Simulation summary

Compound, Space group, Functional, Result, observed
ZrO2 (zirconium oxide), Pca2_1, DFT-PBEsol, a 5.258 Å; lattice constant b 5.054 Å; cell parameter along the c axis 5.073 Å; calculated density 6.070 g/cm³; mean nearest-neighbour distance 2.068 Å; minimum Zr–neighbor distance d_min 2.037 Å, "a = 5.26, b = 5.068, c = 5.077 Å (diffraction, on the paper's own axes); ZrO2 (phase not stated): density = 6000 kg/m³ (engineering ceramic)"
Li4SiGeS6, P1, AM05, average volume per atom 20.1 A^3/atom, -
AlPt2Mn2Ti2Ge, P-4m2, PET-OMat-S (machine-learned potential), lowest Γ-point phonon frequency excluding acoustic modes (imaginary reported as negative) 93.68 cm⁻¹, -
MgCuS2, P3m1, SCAN+rVV10, average volume per atom 19.7 A^3/atom, -